Simulation summary

| Crystal | Space group | System | Theory | Remark | Result | measured |
|---|---|---|---|---|---|---|
| NaAg2SbS4 | I-42m | at 4 GPa | HSE06@PBE | - | calculated minimum vertical band gap 1.728 eV | - |
| tetragonal Bi2In5P3 | I-4m2, no. 119 | - | r2SCAN | without LO-TO splitting | highest Γ-point phonon frequency 294 cm⁻¹ | - |
| orthorhombic O4TiZr | Cmmm, no. 65 | -2% (001) biaxial strain | HSE06 | - | calculated minimum vertical band gap 3.852 eV | unstrained O4TiZr (alloy, Pbcn): band gap = 3.65 eV (diffuse reflectance at room temperature) |
| NaSi2N3 | Cmc21 | +2.25% shear strain between [100] and [001] | PBE+D3(BJ) | - | ΔE vs. the undeformed cell 1.488 meV per atom; shear component of the stress tensor 2.000 GPa | - |